Calculated properties

ZnO (zinc oxide) [F$\bar{4}$3m, no. 216], uniaxial [001] strain of +2.4%, laterally clamped / HSE06 hybrid DFT (remark: without LO-TO splitting) / top zone-centre optical mode: 376 cm^-1; vs experiment: ZnO (P63mc): highest zone-centre phonon = 552 cm⁻¹ (the silent B1 mode, at 10 K, by inelastic neutron scattering, on a single crystal)
Na$_{2}$N$_{3}$I [P4/mbm, no. 127] / GGA-PBEsol (remark: doubtful) / hole effective mass (harmonic mean over directions): 0.758 m0
Cr2MoFe [Fm-3m] / r2SCAN meta-GGA (remark: not the ground state; doubtful; without LO-TO splitting) / top zone-centre optical mode: 256 cm^-1
Sc$_{3}$C$_{2}$ [P$\bar{3}$m1, no. 164] / r2SCAN meta-GGA / frequency of the lowest Γ-point optical mode (negative values denote imaginary frequencies): 132.0 cm^-1
InBiSrBaS$_{5}$ [Cmc2$_{1}$, no. 36] / rev-vdW-DF2 (remark: doubtful: it includes the strain energy of another functional's geometry) / E$_{form}$: -1.40 eV atom⁻¹
AgRb$_{2}$F$_{5}$ [P4/mmm, no. 123] / GGA-PBEsol / average DOS within approximately ±0.2 eV of the Fermi level: 0.680 states/eV per atom / arithmetic mean of the Voigt and Reuss shear moduli: 6.96 GPa / modulus of elasticity (Hill average): 18.61 GPa / elastic constant C$_{11}$: 30.75 GPa / elastic constant C$_{12}$: 5.29 GPa / elastic constant C$_{13}$: 15.62 GPa
AgK$_{2}$I$_{2}$Br [Immm, no. 71] / PBEsol+D3(BJ) / computed bandgap energy: 2.00 eV
CdZr$_{3}$ [Pm$\bar{3}$m, no. 221] / HISS / computed bandgap energy: 0.00 eV
AuPd$_{2}$RhMg$_{4}$ [R$\bar{3}$m, no. 166], +1% uniaxial deformation along [0001] / r2SCAN meta-GGA / volume: 15.9 Å3/atom
ScAlN2 [P3m1] / PET-MAD-S 1.6 (machine-learned potential) / volume: 12.4 Å3/atom
Be$_{2}$F$_{3}$I [Cm, no. 8] / PET-MAD-S 1.6+D3(BJ) (machine-learned potential) (remark: without LO-TO splitting) / top zone-centre optical mode: 1027 cm^-1
AgNi [R$\bar{3}$m, no. 166] / GGA-PBEsol / E$_{form}$: 0.21 eV atom⁻¹
ordered Ba$_{0.5}$Ca$_{0.5}$ZnGe [Imm2, no. 44] / r²SCAN+rVV10 / average DOS within approximately ±0.4 eV of the Fermi level: 0.216 states/eV per atom / mixing enthalpy with respect to P63/mmc BaZnGe and P63/mmc CaZnGe: 37.79 meV/atom
LiRuF6 [R-3] / GGA-PBEsol / volume: 13.3 Å3/atom
Ca$_{4}$H$_{5}$F$_{3}$ [P$\bar{4}$3m, no. 215] / DFT-LDA / hole effective mass (harmonic mean over directions): 1.217 m0 / arithmetic mean of the Voigt and Reuss shear moduli: 40.54 GPa / modulus of elasticity (Hill average): 101.3 GPa / highest phonon frequency at q = 0 for the cell used in the calculation: 1049 cm^-1 / mixing enthalpy with respect to Fm$\bar{3}$m CaF$_{2}$ and Fm$\bar{3}$m CaH$_{2}$: 2.850 meV/atom / ν$_{H}$: 0.250
Si$_{2}$TiS$_{3}$Se$_{3}$ [P3m1, no. 156] / rVV10 / E$_{form}$: -0.68 eV atom⁻¹